compound, symmetry, case, theory, remark, highest phonon wavenumber at q = 0 (without LO–TO splitting) [cm^-1], expt.
CdAs₂, I4₁22, "+1.6% uniaxial deformation along [001], cell otherwise fixed", DFT (r2SCAN), without LO-TO splitting, 252, -
Cs₂GeCl₅Br, I4mm, under uniaxial strain of +1.6% in the [110] direction, DFT (PBEsol), without LO-TO splitting, 296, -
sphalerite-type CdSe, -, under uniaxial strain of +1.5% in the [110] direction, optB86b-vdW, without LO-TO splitting, 163, "unstrained CdSe (zincblende, F-43m): zone-centre TO phonon 169 cm⁻¹ (300 K)"
ordered Ta₀.₅Nb₁.₅Ni, Amm2, -2.4% (100) biaxial strain, hybrid DFT (HSE06), without LO-TO splitting, 275, -
Cs₂KCo₃Se₆, C2/m, "+2.4% (100) biaxial strain, out-of-plane dimension fixed", hybrid DFT (HSE06), without LO-TO splitting, 280, -
LaLu₃O₆, Pmn2₁, +1% (100) biaxial strain, DFT (r2SCAN), without LO-TO splitting, 594, -
Cs₂SeI₄, I4/mmm, "+3% (001) biaxial strain, out-of-plane dimension fixed", DFT (PBEsol), without LO-TO splitting, 150, -
CaY3Pt4Mg2, C2, -, DFT (PBEsol), without LO-TO splitting, 322, -
Cs₃K₂AgSb₂, R3̄m, -1.5% (0001) biaxial strain, hybrid DFT (HSE06), without LO-TO splitting, 172, -
TiHf₂Ga, P4/mmm, -, PET-OMat-S (machine-learned potential), without LO-TO splitting, 211, -
Rb2LiSb, F-43m, -, MACE-MPA-0+D3(BJ) (machine-learned potential), without LO-TO splitting, 188, -
TaSi, I4₁md, same cell size and shape as TaAs, PET-OMat-S (machine-learned potential), without LO-TO splitting, 345, -
Sr4Cd, Pm-3m, -, DFT (LDA), without LO-TO splitting, 159, -
PtGe2, Fm-3m, -, hybrid DFT (HSE06), without LO-TO splitting, 176, -
HgCuSe2, P3m1, -, PET-OMAD-S (machine-learned potential), without LO-TO splitting, 202, -
Nb₂C, P3̄m1, -, SevenNet-0 (machine-learned potential), without LO-TO splitting, 535, -
ordered Hf₀.₇₅Zr₀.₂₅S₂, P3̄m1, -, r²SCAN+D3(BJ), without LO-TO splitting, 336, -
ZnTeO₄, P2/c, -, hybrid DFT (HSE06), without LO-TO splitting, 813, -
Ba2TlTaO6, Fm-3m, "+1.6% uniaxial strain along [001], other dimensions held", DFT (r2SCAN), without LO-TO splitting, 790, -
AgCuIn2Te4, I-42m, +2% biaxial strain in the (001) plane, DFT (r2SCAN), without LO-TO splitting, 168, -
ordered Mg₀.₅Cd₀.₅Se₀.₅Te₀.₅, R3m, -, DFT (PBEsol), without LO-TO splitting, 245, -
ordered CaZnGe₀.₅Sn₀.₅, P6̄m2, same cell size and shape as Sr₂Zn₂GeSn, DFT (PBEsol), without LO-TO splitting, 215, -
Rb₂SrSnTe₄, I4̄2m, -, DFT (PBEsol), without LO-TO splitting, 175, -
Au₂AgZn, P4/mmm, -, DFT (PBEsol), without LO-TO splitting, 178, -
GaAl4P2As3, Imm2, -, GFN1-xTB (tight binding), without LO-TO splitting, 411, -
AuCuIn4, P4/mmm, "+1% biaxial strain in the (110) plane, other dimensions held", PET-MAD-S 1.6 (machine-learned potential), without LO-TO splitting, 146, -
Ti₂RuAl, Immm, -, MACE-MPA-0 (machine-learned potential), without LO-TO splitting, 253, -
GeBiTe₃, R3̄, under uniaxial strain of +1.5% in the [11̄00] direction, HSE06+D3(BJ), without LO-TO splitting, 301, -
CdS, P6₃mc, pressurized to 1.5 GPa, DFT (r2SCAN), without LO-TO splitting, 306, "CdS (F-43m): highest zone-centre phonon 246 cm⁻¹ (film, 4.1 nm, 100 K, in situ resonant Raman)"
B2PSb, R3m, "+2% uniaxial strain along [11-20], other dimensions held", DFT (PBEsol), "doubtful: differences from other cells or methods may come from unequal k-meshes, smearings or other settings; without LO-TO splitting", 767, -
ZrVC, I-42d, -, PET-MAD-S 1.6 (machine-learned potential), without LO-TO splitting, 675, -
Na₂PbGeBr₆, R3, pressurized to 3 GPa, DFT (r2SCAN), without LO-TO splitting, 202, -